First-principles data

1. CrB-type PrNi: PBEsol length of lattice vector a 3.805 Å, length of lattice vector b 10.508 Å, length of lattice vector c 4.255 Å [experiment: a = 3.831, b = 10.543, c = 4.369 Å (diffraction, on the paper's own axes)]
2. Ni3P [I-4]: MS2 length of lattice vector a 8.850 Å, length of lattice vector c 4.308 Å [experiment: a = 8.954 Å (Ni3P type, 298 K, powder XRD)]